LiGaO2 (I41/amd) by LDA => theoretical Eg (direct) 3.654 eV; vs experimental value: LiGaO2 (Pna21): band gap 5.6 eV (powder, optical band gap)